{"compound": "Ca4LaO(BO3)3", "space_group": "Cm, no. 8", "method": "BEEF-vdW", "a-axis length [Å]": 8.231, "lattice parameter b [Å]": 16.290, "unit cell dimension c [Å]": 3.665, "lattice parameter β [°]": 101.38, "lab value": "a = 8.168, b = 16.081, c = 3.63 Å (X-ray diffraction, on the paper's own axes)"}
{"compound": "LaAuSb2", "space_group": "P4/nmm, no. 129", "method": "LAK", "a-axis length [Å]": 4.538, "unit cell dimension c [Å]": 10.897, "lab value": "a = 4.434, c = 10.472 Å (tetragonal ZrCuSi2 type, powder XRD)"}
{"compound": "Heusler Pd2TiSn", "space_group": "Fm-3m", "method": "r2SCANh", "a-axis length [Å]": 6.402, "lab value": "a = 6.335 Å (cubic MnCu2Al-type full Heusler, 300 K, powder XRD)"}
{"compound": "Cs2Cd3Te4", "space_group": "Ibam", "method": "r2SCAN", "a-axis length [Å]": 6.810, "lattice parameter b [Å]": 13.285, "unit cell dimension c [Å]": 15.742, "lab value": "a = 6.667, b = 13.01, c = 15.39 Å (diffraction, on the paper's own axes)"}
{"compound": "K3SmAs2S8", "space_group": "C2/c, no. 15", "method": "PBE0", "a-axis length [Å]": 10.501, "lattice parameter b [Å]": 19.363, "unit cell dimension c [Å]": 9.052, "lattice parameter β [°]": 117.87}
{"compound": "orthorhombic CaBr2", "method": "PBEsol", "a-axis length [Å]": 6.496, "lattice parameter b [Å]": 6.842, "unit cell dimension c [Å]": 4.295, "lab value": "a = 6.584, b = 6.871, c = 4.342 Å (diffraction, on the paper's own axes)"}
{"compound": "ZrSeS", "space_group": "P3m1", "method": "PBE0", "a-axis length [Å]": 3.733, "unit cell dimension c [Å]": 6.737}
{"compound": "CsCdInTe3", "space_group": "C2/c", "method": "HSE06", "a-axis length [Å]": 12.741, "lattice parameter b [Å]": 12.741, "unit cell dimension c [Å]": 24.770, "lattice parameter β [°]": 97.42}
{"compound": "perovskite KNiF3", "space_group": "Pm-3m, no. 221", "method": "LDA", "a-axis length [Å]": 3.903, "lab value": "a = 4.013 Å (perovskite, cubic perovskite cell)"}
{"compound": "cubic perovskite TlMnCl3", "method": "vdW-DF2", "a-axis length [Å]": 5.128, "lab value": "a = 5.025 Å (X-ray powder photographs)"}
{"compound": "CsCu2I3", "space_group": "Cmcm, no. 63", "method": "SCAN", "a-axis length [Å]": 10.097, "lattice parameter b [Å]": 13.329, "unit cell dimension c [Å]": 6.251, "lab value": "a = 10.505, b = 13.147, c = 6.072 Å (diffraction, on the paper's own axes)"}
{"compound": "rock-salt TbN", "method": "PBE0", "a-axis length [Å]": 4.923, "lab value": "a = 4.933 Å (NaCl type)"}
{"compound": "parawollastonite-type CdSiO3", "method": "vdW-DF-cx", "a-axis length [Å]": 6.980, "lattice parameter b [Å]": 7.299, "unit cell dimension c [Å]": 15.073, "lattice parameter β [°]": 94.74, "lab value": "a = 6.946, b = 7.256, c = 15.07 Å (on the paper's own axes)"}
{"compound": "Sc3CrO6", "space_group": "R-3, no. 148", "method": "r2SCANh", "a-axis length [Å]": 8.754, "unit cell dimension c [Å]": 10.202, "lab value": "a = 8.82, c = 10.22 Å"}
{"compound": "orthorhombic Ba2SiO4", "space_group": "Pnma", "method": "LDA", "a-axis length [Å]": 7.391, "lattice parameter b [Å]": 5.677, "unit cell dimension c [Å]": 10.056, "lab value": "a = 7.513, b = 5.772, c = 10.225 Å (diffraction, on the paper's own axes)"}
{"compound": "CsCl-type TlBr", "method": "rVV10", "a-axis length [Å]": 4.002, "lab value": "a = 3.968 Å (CsCl type)"}
{"compound": "Cs3As", "space_group": "P63cm, no. 185", "method": "vdW-DF3-opt2", "a-axis length [Å]": 10.660, "unit cell dimension c [Å]": 11.110, "lab value": "a = 10.783, c = 11.147 Å (293 K, diffraction)"}
{"compound": "antifluorite K2Se", "space_group": "Fm-3m, no. 225", "method": "r2SCAN0", "a-axis length [Å]": 7.666, "lab value": "a = 7.68 Å (fluorite, X-ray diffraction)"}
{"compound": "Pd2MnSn", "space_group": "Fm-3m", "method": "PBE0", "a-axis length [Å]": 6.425, "lab value": "a = 6.38 Å (L21, 298 K)"}
{"compound": "K2B4O7", "space_group": "P-1, no. 2", "method": "optB86b-vdW", "a-axis length [Å]": 6.502, "lattice parameter b [Å]": 9.546, "unit cell dimension c [Å]": 10.410, "unit cell angle ∠(b, c) [°]": 89.45, "lattice parameter β [°]": 77.17, "γ [°]": 78.69}
{"compound": "InCl3", "space_group": "C2/m", "method": "HSE06", "a-axis length [Å]": 6.520, "lattice parameter b [Å]": 11.290, "unit cell dimension c [Å]": 7.095, "lattice parameter β [°]": 106.27, "lab value": "a = 6.415, b = 11.09, c = 6.292 Å (229.99 K, X-ray diffraction, on the paper's own axes)"}
{"compound": "cadmium thiogallate (CdGa2S4)", "method": "B3LYP", "a-axis length [Å]": 5.706, "unit cell dimension c [Å]": 10.450, "lab value": "a = 5.577, c = 10.08 Å (defect chalcopyrite, 298 K)"}
{"compound": "zinc-blende CdTe", "method": "B3LYP", "a-axis length [Å]": 6.681, "lab value": "a = 6.481 Å (zincblende, 300 K)"}
{"compound": "K4Nb2S11", "space_group": "Pca21, no. 29", "method": "HSE06", "a-axis length [Å]": 13.416, "lattice parameter b [Å]": 7.534, "unit cell dimension c [Å]": 18.313, "lab value": "a = 13.107, b = 7.471, c = 17.966 Å (293 K, diffraction, on the paper's own axes)"}